DFT results

Task: estimate the PBE result for PbCl2-type tin dichloride.
Answer: V/N 31 Å^3/atom
When it is measured, the volume is 26.49 Å³/atom (diffraction).

Q: What does HSE06+D3 give for orthorhombic molybdenum(III) bromide (space group Pmmn)?
A: The V/N is 28 Å^3/atom.
In the lab, it shows a volume of 28.70 Å³/atom (298 K, diffraction).

Q: What does HSEsol give for monoclinic SnGeS$_{3}$ (space group P2$_{1}$/c)?
A: The V/N is 25 Å^3/atom.
In the lab, it shows a volume of 24.47 Å³/atom (diffraction).

Q: What does MS2 give for monoclinic BiVO$_{2}$(SeO$_{3}$)$_{2}$ (space group P2$_{1}$/c)?
A: The V/N is 14 Å^3/atom.
In the lab, it shows a volume of 13.71 Å³/atom (293 K, diffraction).

Task: estimate the HSE06+D3 result for FeB-type titanium monosilicide (space group Pnma).
Answer: V/N 14 Å^3/atom

Q: What does HSE06+D3 give for YAB (yttrium aluminium borate)?
A: The V/N is 9 Å^3/atom.
Experimentally, it has a volume of 9.02 Å³/atom (diffraction).

Task: estimate the RPBE result for honeycomb sodium iridate.
Answer: V/N 12 Å^3/atom

Q: What does PBE+D3 give for h-lutetium manganite (space group P6$_{3}$cm)?
A: The V/N is 12 Å^3/atom.
Experiment gives it a volume of 11.96 Å³/atom (293 K, diffraction).

Q: What does AM05 give for SrCd2Sb2 (space group P-3m1)?
A: The V/N is 30 Å^3/atom.
In experiments on it, the volume is 30.04 Å³/atom (diffraction).

Q: What does PBE+D3 give for rocksalt indium(II) telluride?
A: The V/N is 30 Å^3/atom.
Experiment gives it a volume of 29.22 Å³/atom (diffraction).

Q: What does SCAN give for trigonal zinc indium sulfide Zn$_{3}$In$_{2}$S$_{6}$ (space group P3m1)?
A: The V/N is 21 Å^3/atom.
When it is measured, the volume is 22.29 Å³/atom (diffraction).

Task: estimate the LDA result for A15 Nb3Sn (space group Pm-3n).
Answer: V/N 18 Å^3/atom
Experimentally, Nb3Sn (Pm-3n) has a volume of 18.64 Å³/atom (diffraction).